Relaxed structures from a DFT study of Ir on Li's site in LiNbO3 (R3c)

They can include metastable forms and reference structures, such as a clean host or a free molecule. Learned potentials proposed many of the starting structures, and made any amorphous part.

A periodic cell (IrLi15Nb16O48, charge -3, atomic moments summing to 0.9 μB), relaxed in r2SCAN with forces of up to 0.51 eV/Å left:
80
Lattice="-5.1376 -8.8986 0 -10.2753 0 0 -5.1376 -2.9662 -9.2559" pbc="T T T"
Li -12.705 -7.466 -9.253
Li -10.391 -2.952 -9.153
Nb -12.828 -10.506 -8.691
Nb -17.982 -10.416 -8.59
Nb -15.352 -5.991 -8.577
Nb -10.236 -5.956 -8.597
O -9.27 -7.33 -7.701
O -11.92 -6.181 -7.709
O -6.814 -6.111 -7.674
O -11.866 -2.865 -7.663
O -14.538 -10.612 -7.646
O -9.328 -10.526 -7.565
O -17.285 -8.881 -7.616
O -12.335 -8.885 -7.569
O -14.479 -7.341 -7.609
O -14.747 -4.467 -7.571
O -9.602 -4.436 -7.616
O -6.797 -2.88 -7.542
Li -10.337 -8.904 -7.03
Li -12.794 -4.546 -6.919
Li -7.737 -4.511 -6.92
Li -15.386 -8.968 -6.83
Nb -7.653 -7.44 -6.298
Nb -5.105 -2.981 -6.318
Nb -12.866 -7.5 -6.226
Nb -10.229 -2.916 -6.242
O -8.749 -8.739 -5.379
O -11.181 -7.588 -5.353
O -13.482 -5.845 -5.415
O -11.249 -4.319 -5.355
O -16.049 -10.32 -5.302
O -10.999 -10.34 -5.334
O -16.322 -7.596 -5.297
O -8.372 -5.886 -5.34
O -6.091 -4.312 -5.255
O -8.591 -3.163 -5.309
O -13.73 -3.126 -5.345
O -13.885 -8.751 -5.235
Li -17.956 -10.352 -4.716
Li -10.261 -5.956 -4.659
Li -15.299 -5.945 -4.708
Li -7.747 -1.482 -4.627
Nb -10.283 -8.974 -4.003
Nb -7.648 -4.511 -3.963
Nb -12.802 -4.412 -3.961
Nb -15.474 -8.841 -3.719
O -7.089 -9.093 -3.325
O -14.575 -7.212 -3.207
O -9.654 -7.37 -3.063
O -4.209 -4.596 -3.056
O -11.975 -9.076 -3.042
O -6.707 -5.876 -2.97
O -11.835 -5.787 -3.034
O -9.351 -4.635 -3.017
O -12.171 -2.894 -3.036
O -7.049 -2.939 -2.982
O -9.317 -1.395 -3.037
O -4.205 -1.387 -3.015
Li -7.815 -7.402 -2.529
Li -12.765 -7.409 -2.356
Li -10.292 -3.017 -2.329
Li -5.098 -3.013 -2.288
Nb -10.235 -5.956 -1.662
Nb -5.031 -5.964 -1.692
Nb -7.653 -1.505 -1.654
Nb -2.57 -1.302 -1.652
Ir -5.665 -8.674 -0.867
O -8.532 -6.16 -0.786
O -13.642 -6.092 -0.768
O -5.717 -4.298 -0.822
O -11.062 -1.785 -0.85
O -13.546 -8.822 -0.75
O -8.717 -8.85 -0.709
O -11.25 -7.272 -0.692
O -10.933 -4.418 -0.717
O -3.47 -2.737 -0.676
O -6.042 -1.621 -0.691
O -8.641 -2.832 -0.64
O -5.9 -6.815 -0.176
Li -12.807 -4.385 -0.053

A periodic cell (IrLi15Nb16O48, charge -2), relaxed in r2SCAN with forces of up to 0.26 eV/Å left:
80
Lattice="-5.1376 -8.8986 0 -10.2753 0 0 -5.1376 -2.9662 -9.2559" pbc="T T T"
Li -17.908 -7.34 -9.18
Li -10.41 -3.011 -9.225
Nb -18.169 -10.346 -8.684
Nb -10.299 -5.987 -8.575
Nb -12.883 -10.422 -8.509
Nb -15.402 -5.891 -8.537
O -17.331 -8.811 -7.657
O -11.988 -6.14 -7.709
O -6.801 -6.09 -7.663
O -9.681 -4.395 -7.716
O -14.572 -10.511 -7.648
O -12.189 -8.864 -7.647
O -14.462 -7.287 -7.639
O -9.303 -7.281 -7.609
O -14.703 -4.393 -7.625
O -6.804 -2.849 -7.561
O -11.883 -2.716 -7.617
O -9.405 -10.45 -7.517
Li -12.803 -4.411 -6.969
Li -10.322 -8.838 -6.87
Li -7.813 -4.477 -6.917
Li -15.46 -8.905 -6.838
Nb -7.659 -7.515 -6.251
Nb -10.355 -2.903 -6.252
Nb -12.88 -7.416 -6.235
Nb -5.149 -2.949 -6.241
O -8.375 -5.902 -5.374
O -13.509 -5.829 -5.414
O -11.295 -4.323 -5.382
O -6.098 -4.35 -5.362
O -8.631 -3.21 -5.406
O -16.057 -10.307 -5.254
O -11 -10.341 -5.303
O -13.837 -8.761 -5.319
O -8.717 -8.783 -5.313
O -16.314 -7.643 -5.288
O -11.187 -7.604 -5.347
O -13.755 -3.11 -5.324
Li -15.394 -5.947 -4.666
Li -7.787 -1.549 -4.715
Li -17.939 -10.35 -4.59
Li -10.287 -5.921 -4.646
Nb -7.712 -4.543 -3.993
Nb -10.298 -8.906 -3.906
Nb -12.849 -4.421 -3.941
Nb -15.335 -8.851 -3.697
O -14.539 -7.129 -3.327
O -9.206 -1.525 -3.186
O -11.817 -5.785 -3.093
O -6.671 -5.826 -3.066
O -6.97 -2.978 -3.095
O -11.975 -9.065 -3.015
O -6.848 -9.055 -3.04
O -9.608 -7.373 -3.027
O -9.363 -4.66 -3.049
O -4.217 -4.591 -3.027
O -12.155 -2.893 -3.046
O -4.158 -1.368 -3.017
Li -12.737 -7.36 -2.435
Li -7.743 -7.367 -2.322
Li -10.297 -3.025 -2.344
Li -5.141 -3.033 -2.283
Nb -5.001 -6.054 -1.655
Nb -7.696 -1.655 -1.728
Nb -10.308 -5.913 -1.582
Nb -2.604 -1.481 -1.595
Ir -15.111 -8.471 -0.827
O -11.295 -7.296 -0.764
O -6.437 -7.256 -0.831
O -13.543 -5.871 -0.753
O -8.723 -2.918 -0.752
O -5.993 -1.821 -0.833
O -8.47 -8.893 -0.667
O -8.673 -6.089 -0.677
O -5.748 -4.526 -0.674
O -10.97 -4.353 -0.735
O -3.509 -2.862 -0.696
O -11.161 -1.651 -0.75
O -8.075 -0.203 -0.518
Li -7.647 -4.52 0

A periodic cell (IrLi15Nb16O48, charge -3, atomic moments summing to 0.9 μB), relaxed in r2SCAN with forces of up to 0.24 eV/Å left:
80
Lattice="-5.1376 -8.8986 0 -10.2753 0 0 -5.1376 -2.9662 -9.2559" pbc="T T T"
Li -15.519 -11.828 -9.191
Li -12.791 -7.464 -9.236
Li -17.889 -7.345 -9.203
Nb -18.19 -10.353 -8.748
Nb -15.354 -5.918 -8.591
Nb -12.832 -10.428 -8.509
Nb -10.262 -5.99 -8.527
O -11.962 -6.137 -7.686
O -9.625 -4.42 -7.662
O -11.867 -2.759 -7.669
O -14.548 -10.533 -7.649
O -17.34 -8.862 -7.626
O -12.15 -8.88 -7.629
O -14.434 -7.3 -7.63
O -9.299 -7.313 -7.603
O -6.791 -6.115 -7.642
O -14.718 -4.416 -7.576
O -9.386 -10.458 -7.477
O -6.806 -2.868 -7.506
Li -12.804 -4.419 -6.973
Li -15.423 -8.924 -6.865
Li -7.765 -4.487 -6.919
Li -10.291 -8.86 -6.836
Nb -7.588 -7.492 -6.296
Nb -5.109 -2.958 -6.272
Nb -10.362 -2.893 -6.273
Nb -12.878 -7.42 -6.216
O -8.399 -5.918 -5.355
O -13.506 -5.841 -5.397
O -11.282 -4.325 -5.385
O -8.645 -3.185 -5.36
O -16.052 -10.307 -5.256
O -10.986 -10.338 -5.281
O -13.826 -8.771 -5.301
O -8.702 -8.743 -5.28
O -16.283 -7.633 -5.272
O -11.185 -7.596 -5.33
O -6.103 -4.318 -5.317
O -13.717 -3.112 -5.313
Li -7.762 -1.532 -4.692
Li -17.934 -10.329 -4.604
Li -15.382 -5.917 -4.636
Li -10.291 -5.935 -4.625
Nb -10.242 -8.938 -3.952
Nb -7.717 -4.557 -4.048
Nb -12.82 -4.397 -3.937
Nb -15.352 -8.826 -3.676
O -14.49 -7.154 -3.285
O -11.821 -5.787 -3.107
O -6.628 -5.831 -3.116
O -9.228 -1.432 -3.072
O -11.945 -9.099 -3.01
O -6.882 -9.067 -3.043
O -9.623 -7.381 -2.975
O -9.355 -4.653 -3.009
O -4.197 -4.586 -3.03
O -6.984 -3.011 -3.021
O -12.119 -2.896 -3.015
O -4.146 -1.399 -3.001
Li -12.69 -7.382 -2.467
Li -7.755 -7.377 -2.434
Li -5.099 -3.058 -2.275
Li -10.24 -3.007 -2.318
Nb -5.048 -6.007 -1.668
Nb -7.553 -1.639 -1.731
Nb -10.288 -5.914 -1.601
Nb -2.6 -1.476 -1.579
O -6.615 -7.133 -0.912
Ir -15.283 -8.333 -0.772
O -11.33 -7.283 -0.758
O -13.554 -5.87 -0.757
O -5.759 -4.457 -0.685
O -10.977 -4.327 -0.733
O -8.691 -2.856 -0.697
O -3.514 -2.868 -0.684
O -5.953 -1.714 -0.744
O -11.175 -1.624 -0.711
O -13.41 -9.043 -0.642
O -8.472 -8.908 -0.638
O -8.751 -6.045 -0.571

A periodic cell (IrLi37Nb38O114, charge +2), relaxed in r2SCAN:
190
Lattice="7.7065 10.3818 4.6279 12.8441 -1.4831 -4.6279 -5.1376 11.8649 -4.6279" pbc="T T T"
Ir 7.704 10.382 -9.011
O 8.45 8.96 -7.725
O 6.1 10.444 -7.722
O 8.565 11.737 -7.725
Li 5.119 8.875 -6.938
Li 10.305 8.892 -6.94
Li 7.7 13.374 -6.938
Nb 10.292 5.934 -6.229
Nb 2.563 10.366 -6.229
Nb 7.707 10.38 -6.173
Nb 10.265 14.844 -6.228
O 12.158 3.019 -5.366
O 9.277 4.576 -5.365
O 6.813 5.747 -5.366
O 11.954 5.755 -5.356
O 4.46 7.476 -5.373
O 9.59 7.484 -5.381
O 1.575 9.016 -5.357
O 6.732 9.003 -5.356
O 11.846 9.022 -5.372
O -0.897 10.208 -5.364
O 4.255 10.199 -5.379
O 9.388 10.225 -5.357
O 1.894 11.923 -5.366
O 7.001 11.915 -5.358
O 12.166 11.926 -5.368
O 4.138 13.471 -5.368
O 9.274 13.46 -5.381
O 6.813 14.646 -5.371
O 11.947 14.646 -5.363
O 9.588 16.374 -5.357
O 11.856 17.917 -5.367
Li 10.276 2.985 -4.634
Li 2.571 7.414 -4.622
Li 7.713 7.401 -4.615
Li 12.845 7.418 -4.621
Li 0.016 11.854 -4.634
Li 5.123 11.867 -4.616
Li 10.285 11.877 -4.615
Li 7.703 16.313 -4.621
Li 12.827 16.305 -4.633
Nb 10.204 0.061 -3.976
Nb -2.476 13.379 -3.976
Nb 15.393 17.7 -3.977
Nb 12.851 4.448 -3.918
Nb 7.716 4.451 -3.929
Nb -0.004 8.892 -3.919
Nb 5.128 8.894 -3.916
Nb 10.283 8.891 -3.916
Nb 2.566 13.337 -3.929
Nb 7.708 13.357 -3.917
Nb 12.837 13.354 -3.928
Nb 10.271 17.803 -3.918
O 8.6 -0.163 -3.054
O 5.818 1.539 -3.051
O 10.966 1.521 -3.057
O 3.559 3.09 -3.056
O 8.704 3.078 -3.06
O 13.85 3.081 -3.055
O 11.169 4.257 -3.054
O 3.253 5.991 -3.052
O 8.39 5.984 -3.052
O 6.128 7.534 -3.052
O 11.271 7.529 -3.051
O -1.688 8.71 -3.055
O 3.454 8.719 -3.051
O 8.601 8.714 -3.056
O 13.734 8.719 -3.052
O 0.673 10.442 -3.053
O 5.816 10.438 -3.055
O 10.961 10.437 -3.052
O 16.095 10.435 -3.054
O -1.594 11.988 -3.058
O 3.557 11.986 -3.053
O 8.701 11.989 -3.056
O 0.883 13.167 -3.06
O 6.03 13.17 -3.053
O 11.171 13.171 -3.053
O 16.306 13.165 -3.052
O -1.87 14.878 -3.052
O 8.393 14.893 -3.05
O 13.531 14.896 -3.059
O 0.993 16.437 -3.051
O 6.131 16.432 -3.052
O 11.276 16.441 -3.053
O 16.389 16.426 -3.052
O 3.464 17.617 -3.056
O 13.747 17.631 -3.058
O 10.956 19.351 -3.054
O 6.027 4.264 -3.048
O 13.528 5.985 -3.046
O 0.989 7.537 -3.047
O 13.842 11.985 -3.048
O 3.249 14.893 -3.048
O 8.601 17.62 -3.047
Li 7.696 1.491 -2.3
Li -0.002 5.945 -2.313
Li 5.138 5.937 -2.308
Li 10.277 5.928 -2.315
Li 15.403 5.923 -2.313
Li 2.565 10.381 -2.315
Li 7.707 10.38 -2.315
Li 12.839 10.379 -2.308
Li 0.015 14.835 -2.298
Li 5.142 14.827 -2.309
Li 10.277 14.833 -2.315
Li 15.41 14.815 -2.298
Li 7.718 19.276 -2.313
Nb 0.04 3.019 -1.66
Nb 17.915 7.422 -1.66
Nb 5.162 20.703 -1.659
Nb 5.152 2.989 -1.636
Nb 10.274 2.966 -1.612
Nb 2.566 7.415 -1.608
Nb 7.704 7.418 -1.611
Nb 12.845 7.413 -1.608
Nb 0.001 11.865 -1.612
Nb 5.141 11.864 -1.611
Nb 10.273 11.861 -1.611
Nb 15.386 11.864 -1.635
Nb 2.582 16.289 -1.636
Nb 7.707 16.315 -1.608
Nb 12.844 16.312 -1.612
O 4.128 1.583 -0.757
O 1.691 2.788 -0.762
O 17.289 8.97 -0.765
O 19.621 10.453 -0.755
O 17.112 11.684 -0.753
O 1.875 17.877 -0.756
O 4.136 19.386 -0.764
O 1.683 20.666 -0.751
O 1.808 0.023 -0.75
O 6.803 2.788 -0.736
O 4.451 4.498 -0.733
O 9.587 4.503 -0.737
O 11.852 6.047 -0.74
O 1.567 6.051 -0.74
O 6.706 6.054 -0.737
O 4.239 7.235 -0.729
O 9.382 7.23 -0.738
O 14.525 7.232 -0.738
O 1.879 8.958 -0.74
O 7.023 8.958 -0.746
O 12.164 8.953 -0.73
O 4.138 10.505 -0.74
O 9.28 10.501 -0.746
O 14.427 10.504 -0.733
O 1.675 11.693 -0.736
O 6.814 11.685 -0.745
O 11.952 11.68 -0.736
O 4.459 13.411 -0.738
O 9.597 13.409 -0.74
O 14.734 13.397 -0.737
O 11.856 14.948 -0.737
O 1.58 14.96 -0.737
O 6.713 14.956 -0.729
O 4.238 16.142 -0.731
O 9.386 16.14 -0.739
O 7.026 17.862 -0.74
Li 2.567 4.466 0.003
Li 7.698 4.452 -0.002
Li 5.14 8.903 -0.016
Li 10.269 8.898 -0.016
Li 15.4 8.89 0.003
Li 7.709 13.343 -0.017
Li 12.846 13.338 -0.002
Li 2.576 13.354 -0.002
Li 5.153 17.79 0.003
Nb 5.139 5.935 0.704
Nb 10.272 5.911 0.684
Nb 2.552 10.395 0.684
Nb 7.706 10.381 0.698
Nb 12.839 10.38 0.704
Nb 5.14 14.826 0.704
Nb 10.295 14.838 0.684
O 3.462 5.745 1.581
O 5.822 7.476 1.59
O 10.966 7.466 1.573
O 3.552 9.014 1.571
O 8.701 9.013 1.56
O 13.842 9.023 1.582
O 6.023 10.202 1.559
O 11.163 10.201 1.59
O 8.394 11.926 1.56
O 6.132 13.465 1.59
O 8.599 14.66 1.571
O 5.814 16.373 1.582
Li 7.721 7.424 2.266
Li 5.141 11.846 2.271
Li 10.261 11.873 2.266

A periodic cell (IrLi37Nb38O114, charge +4, atomic moments summing to 1.9 μB), relaxed in r2SCAN with forces of up to 0.11 eV/Å left:
190
Lattice="7.7065 10.3818 4.6279 12.8441 -1.4831 -4.6279 -5.1376 11.8649 -4.6279" pbc="T T T"
Ir 7.722 10.362 -9.089
O 8.358 8.989 -7.797
O 6.213 10.5 -7.835
O 8.573 11.66 -7.792
Li 5.123 8.893 -6.955
Li 10.288 8.886 -6.964
Li 7.715 13.362 -6.974
Nb 10.299 5.945 -6.229
Nb 2.566 10.356 -6.231
Nb 10.247 14.861 -6.227
Nb 7.722 10.39 -6.141
O 12.156 3.003 -5.361
O 9.269 4.589 -5.365
O 6.805 5.747 -5.371
O 4.457 7.485 -5.377
O 9.582 7.5 -5.401
O 1.567 9.024 -5.354
O 6.731 9.007 -5.385
O 11.842 9.02 -5.378
O -0.927 10.225 -5.364
O 4.268 10.204 -5.4
O 9.402 10.236 -5.368
O 1.898 11.927 -5.369
O 6.996 11.924 -5.382
O 12.166 11.925 -5.374
O 4.138 13.475 -5.377
O 9.268 13.455 -5.401
O 11.941 14.644 -5.363
O 6.815 14.65 -5.379
O 11.866 17.925 -5.364
O 11.952 5.753 -5.348
O 9.586 16.383 -5.35
Li 10.278 3.036 -4.658
Li 0.026 11.834 -4.659
Li 12.786 16.295 -4.653
Li 2.565 7.418 -4.622
Li 7.709 7.403 -4.625
Li 12.846 7.415 -4.623
Li 5.122 11.87 -4.619
Li 10.288 11.883 -4.613
Li 7.707 16.321 -4.621
Nb 10.133 0.142 -4.045
Nb -2.399 13.43 -3.996
Nb 15.357 17.598 -4.022
Nb 7.73 4.457 -3.938
Nb 12.854 4.45 -3.916
Nb -0.013 8.893 -3.917
Nb 5.115 8.898 -3.921
Nb 10.289 8.882 -3.915
Nb 2.55 13.314 -3.943
Nb 7.712 13.371 -3.919
Nb 12.815 13.379 -3.944
Nb 10.273 17.81 -3.913
O 5.806 1.536 -3.054
O 10.976 1.527 -3.064
O 3.553 3.093 -3.063
O 8.701 3.076 -3.074
O 13.865 3.073 -3.065
O 11.167 4.256 -3.063
O 3.245 5.998 -3.053
O 8.389 5.985 -3.056
O 6.131 7.546 -3.067
O 11.277 7.526 -3.052
O -1.706 8.708 -3.065
O 3.448 8.722 -3.053
O 8.6 8.717 -3.068
O 13.732 8.719 -3.052
O 5.816 10.443 -3.069
O 10.952 10.436 -3.058
O 16.098 10.432 -3.058
O 0.662 10.454 -3.068
O -1.61 11.983 -3.071
O 3.553 11.99 -3.058
O 8.701 11.992 -3.07
O 13.835 11.98 -3.056
O 0.877 13.176 -3.068
O 6.035 13.167 -3.065
O 11.168 13.175 -3.056
O 16.306 13.167 -3.058
O 3.253 14.898 -3.061
O 8.393 14.903 -3.051
O 13.532 14.898 -3.068
O 0.993 16.443 -3.06
O 6.13 16.431 -3.059
O 11.276 16.443 -3.061
O 3.465 17.63 -3.062
O 13.732 17.642 -3.069
O 10.961 19.367 -3.06
O 8.607 -0.155 -3.044
O 6.021 4.267 -3.048
O 13.526 5.982 -3.043
O 0.979 7.548 -3.043
O -1.84 14.889 -3.033
O 16.379 16.415 -3.04
O 8.606 17.622 -3.045
Li 7.678 1.5 -2.293
Li 10.28 5.933 -2.344
Li 15.38 5.919 -2.325
Li -0.003 5.961 -2.321
Li 5.139 5.961 -2.318
Li 2.561 10.38 -2.331
Li 7.705 10.382 -2.325
Li 12.809 10.372 -2.314
Li 0.034 14.848 -2.281
Li 5.159 14.807 -2.313
Li 10.27 14.837 -2.322
Li 15.408 14.802 -2.282
Li 7.761 19.254 -2.326
Nb 5.204 20.591 -1.763
Nb 0.049 3.045 -1.692
Nb 5.165 3.028 -1.665
Nb 17.849 7.428 -1.715
Nb 15.316 11.869 -1.678
Nb 2.606 16.239 -1.675
Nb 10.288 2.935 -1.635
Nb 2.564 7.417 -1.604
Nb 7.699 7.422 -1.62
Nb 12.847 7.414 -1.601
Nb -0.022 11.863 -1.625
Nb 5.144 11.864 -1.619
Nb 10.266 11.861 -1.616
Nb 7.704 16.319 -1.603
Nb 12.842 16.326 -1.616
O 4.106 1.57 -0.781
O 7.02 8.962 -0.754
O 19.633 10.407 -0.765
O 9.274 10.5 -0.756
O 6.818 11.685 -0.751
O 17.121 11.702 -0.782
O 1.856 17.879 -0.785
O 7.024 17.879 -0.752
O 1.705 20.717 -0.754
O 1.671 2.766 -0.745
O 6.792 2.782 -0.746
O 4.437 4.495 -0.729
O 9.575 4.497 -0.749
O 11.852 6.045 -0.743
O 1.554 6.053 -0.747
O 6.693 6.063 -0.746
O 4.235 7.24 -0.725
O 9.38 7.228 -0.747
O 14.532 7.227 -0.745
O 12.158 8.949 -0.722
O 1.878 8.96 -0.74
O 17.3 8.956 -0.736
O 4.136 10.512 -0.745
O 14.43 10.503 -0.728
O 1.669 11.696 -0.741
O 11.947 11.669 -0.741
O 4.469 13.418 -0.748
O 9.595 13.411 -0.743
O 14.732 13.396 -0.745
O 1.578 14.964 -0.746
O 6.715 14.962 -0.726
O 11.851 14.954 -0.738
O 9.38 16.145 -0.735
O 4.238 16.154 -0.734
O 4.126 19.411 -0.745
Li 5.143 8.915 -0.058
Li 10.246 8.896 -0.09
Li 2.552 4.5 -0.006
Li 7.666 4.451 -0.033
Li 15.377 8.873 0.006
Li 7.711 13.338 -0.048
Li 12.838 13.331 -0.02
Li 2.586 13.364 -0.029
Li 5.176 17.784 0.008
Nb 10.24 5.836 0.626
Nb 5.137 5.94 0.707
Nb 2.523 10.428 0.654
Nb 7.702 10.384 0.689
Nb 12.826 10.381 0.71
Nb 5.137 14.827 0.706
Nb 10.311 14.847 0.668
O 8.7 9.007 1.549
O 3.46 5.747 1.586
O 10.983 7.441 1.564
O 5.828 7.48 1.601
O 3.545 9.021 1.568
O 13.845 9.03 1.583
O 6.024 10.205 1.553
O 11.145 10.211 1.61
O 8.398 11.921 1.557
O 6.13 13.46 1.594
O 8.602 14.659 1.583
O 5.808 16.378 1.585
Li 7.704 7.412 2.215
Li 5.141 11.858 2.217
Li 10.276 11.893 2.202
O 9.376 10.384 3.882

A periodic cell (IrLi37Nb38O114), relaxed in r2SCAN:
190
Lattice="7.7065 10.3818 4.6279 12.8441 -1.4831 -4.6279 -5.1376 11.8649 -4.6279" pbc="T T T"
Ir 7.631 10.276 -8.951
O 8.546 11.691 -7.749
O 6.03 10.376 -7.646
O 8.589 8.516 -7.041
Li 5.083 8.85 -6.879
Li 10.444 8.863 -6.856
Li 7.707 13.339 -6.932
Nb 10.241 5.914 -6.252
Nb 7.78 10.269 -6.259
Nb 2.587 10.401 -6.247
Nb 10.252 14.855 -6.239
O 12.175 3.051 -5.37
O 9.266 4.527 -5.363
O 11.98 5.717 -5.387
O 6.824 5.766 -5.361
O 4.458 7.478 -5.368
O 1.578 9.036 -5.379
O 11.862 9.035 -5.36
O -0.897 10.223 -5.358
O 1.886 11.939 -5.385
O 7.086 11.885 -5.372
O 12.161 11.934 -5.38
O 4.139 13.462 -5.373
O 9.294 13.466 -5.38
O 6.809 14.634 -5.387
O 11.942 14.665 -5.374
O 9.573 16.383 -5.366
O 11.849 17.912 -5.378
O 6.685 9.04 -5.294
O 4.24 10.207 -5.348
O 9.43 10.235 -5.291
O 9.705 7.356 -5.178
Li 7.739 7.434 -4.676
Li 5.178 11.85 -4.653
Li 10.281 2.961 -4.637
Li 2.574 7.436 -4.636
Li 12.825 7.397 -4.635
Li 0.028 11.857 -4.632
Li 10.291 11.882 -4.606
Li 7.695 16.292 -4.62
Li 12.88 16.341 -4.618
Nb 10.3 -0.007 -3.992
Nb 7.695 13.295 -3.954
Nb -2.493 13.381 -3.986
Nb 7.718 4.442 -3.938
Nb 12.831 4.474 -3.947
Nb 0.016 8.884 -3.932
Nb 5.147 8.898 -3.904
Nb 10.288 8.922 -3.884
Nb 2.581 13.346 -3.92
Nb 12.835 13.367 -3.937
Nb 10.269 17.807 -3.924
Nb 15.469 17.952 -3.846
O 8.619 -0.197 -3.08
O 10.966 1.497 -3.055
O 3.552 3.098 -3.06
O 8.693 3.076 -3.051
O 13.852 3.096 -3.07
O 1.017 7.533 -3.06
O 0.678 10.445 -3.057
O -1.601 11.985 -3.052
O 13.819 11.992 -3.065
O 0.879 13.169 -3.069
O 6.02 13.153 -3.069
O 11.162 13.175 -3.054
O 16.299 13.165 -3.052
O -1.881 14.87 -3.053
O 3.249 14.886 -3.065
O 8.367 14.877 -3.078
O 13.527 14.903 -3.058
O 6.12 16.433 -3.064
O 11.275 16.447 -3.06
O 16.474 16.408 -3.071
O 8.592 17.624 -3.063
O 5.814 1.534 -3.037
O 6.02 4.26 -3.041
O 11.163 4.259 -3.049
O 3.271 5.997 -3.05
O 8.379 5.968 -3.033
O 13.524 6.002 -3.045
O 6.123 7.524 -3.023
O 11.305 7.559 -3.012
O -1.633 8.71 -3.02
O 3.449 8.724 -3.047
O 8.609 8.721 -3.022
O 13.747 8.738 -3.031
O 5.818 10.435 -3.029
O 11.001 10.448 -3.004
O 16.091 10.445 -3.047
O 3.55 11.974 -3.049
O 8.71 11.979 -3.038
O 0.992 16.438 -3.041
O 3.452 17.626 -3.047
O 13.758 17.648 -3.045
O 10.954 19.336 -3.045
Li 15.425 14.857 -2.356
Li 7.717 1.46 -2.329
Li 5.144 5.934 -2.301
Li 10.284 5.943 -2.328
Li 15.386 5.927 -2.323
Li 0.001 5.978 -2.302
Li 2.566 10.375 -2.322
Li 7.705 10.381 -2.303
Li 12.852 10.395 -2.286
Li 0.021 14.839 -2.292
Li 5.129 14.825 -2.323
Li 10.262 14.836 -2.339
Li 7.726 19.273 -2.306
Nb 0.011 3.041 -1.691
Nb 17.894 7.425 -1.671
Nb 5.151 2.991 -1.638
Nb 10.274 2.959 -1.621
Nb 2.58 7.428 -1.607
Nb 7.698 7.407 -1.607
Nb 12.841 7.414 -1.596
Nb 0.005 11.88 -1.624
Nb 5.134 11.869 -1.608
Nb 10.275 11.871 -1.601
Nb 15.377 11.886 -1.615
Nb 7.708 16.302 -1.634
Nb 12.864 16.331 -1.627
Nb 2.554 16.352 -1.585
Nb 5.161 20.72 -1.642
O 19.403 10.679 -0.891
O 4.104 1.574 -0.765
O 1.658 2.754 -0.75
O 17.257 8.961 -0.779
O 4.436 13.407 -0.755
O 6.707 14.951 -0.775
O 4.257 16.138 -0.754
O 9.392 16.146 -0.759
O 1.743 -0.037 -0.676
O 6.789 2.792 -0.731
O 4.441 4.493 -0.726
O 9.589 4.496 -0.731
O 6.713 6.038 -0.726
O 11.856 6.049 -0.724
O 1.602 6.059 -0.735
O 4.259 7.241 -0.729
O 9.385 7.226 -0.737
O 14.538 7.247 -0.741
O 7.025 8.949 -0.731
O 1.878 8.963 -0.734
O 12.15 8.951 -0.704
O 4.141 10.504 -0.732
O 9.283 10.502 -0.73
O 14.386 10.512 -0.741
O 1.681 11.697 -0.736
O 6.811 11.681 -0.738
O 11.942 11.7 -0.707
O 17.012 11.709 -0.688
O 9.59 13.417 -0.738
O 14.683 13.42 -0.74
O 1.569 14.956 -0.74
O 11.858 14.969 -0.743
O 1.91 17.863 -0.705
O 7.03 17.857 -0.747
O 4.138 19.419 -0.704
O 1.654 20.604 -0.733
Li 7.698 4.438 0.024
Li 2.543 4.463 -0.001
Li 5.143 8.909 -0.022
Li 10.26 8.894 -0.006
Li 15.397 8.922 0.013
Li 2.567 13.372 0.002
Li 7.695 13.358 -0.041
Li 12.826 13.356 0.002
Li 5.112 17.798 0.037
Nb 5.141 5.935 0.707
Nb 10.254 5.911 0.69
Nb 2.545 10.413 0.688
Nb 7.71 10.381 0.709
Nb 12.832 10.379 0.71
Nb 5.125 14.856 0.678
Nb 10.296 14.861 0.676
O 6.152 13.482 1.486
O 8.599 14.7 1.547
O 3.463 5.754 1.575
O 5.825 7.472 1.595
O 10.945 7.463 1.598
O 3.553 9.01 1.56
O 8.688 9.007 1.578
O 13.829 9.022 1.575
O 6.027 10.203 1.573
O 11.146 10.217 1.613
O 8.404 11.923 1.564
O 5.857 16.346 1.573
Li 10.265 11.907 2.248
Li 5.151 11.911 2.252
Li 7.702 7.415 2.363
